First-principles data

When Ta₂Zr in I4/mmm (+3% axial strain along [001] at fixed cross-section) is calculated with EAM (force field) (remark: without LO-TO splitting), the maximum zone-center phonon frequency (no LO-TO splitting) is 170 cm^-1.
We ran PET-OMat-S (machine-learned potential) on Cs2KLiCl4 in P4mm (remark: without LO-TO splitting) and found that its maximum zone-center phonon frequency (no LO-TO splitting) is 329 cm^-1.
We ran GGA-PBEsol on cubic BaF₂ (remark: without LO-TO splitting) and found that its maximum zone-center phonon frequency (no LO-TO splitting) is 242 cm^-1. Experiment gives it a highest zone-centre phonon of 240.9 cm⁻¹ (fluorite, single crystal, 300 K, Raman spectroscopy).
We ran SevenNet-0 (machine-learned potential) on NbZrSr₂O₆ in P4/mmm (remark: without LO-TO splitting) and found that its maximum zone-center phonon frequency (no LO-TO splitting) is 670 cm^-1.
We ran EAM (force field) on Ni₃Co₄Fe₇ in P4mm (remark: without LO-TO splitting) and found that its maximum zone-center phonon frequency (no LO-TO splitting) is 284 cm^-1.
We ran GGA-PBEsol on spinel CdAl2O4 in Fd-3m (+1.6% uniaxial strain along [001]) (remark: without LO-TO splitting) and found that its maximum zone-center phonon frequency (no LO-TO splitting) is 760 cm^-1.
When zinc-blende GaN in F-43m is calculated with PET-OMAD-S (machine-learned potential) (remark: without LO-TO splitting), the maximum zone-center phonon frequency (no LO-TO splitting) is 530 cm^-1. Experiment gives it a highest zone-centre phonon of 552 cm⁻¹.
When Zn2SeTe in P3m1 is calculated with DFT-LDA (remark: without LO-TO splitting), the maximum zone-center phonon frequency (no LO-TO splitting) is 222 cm^-1.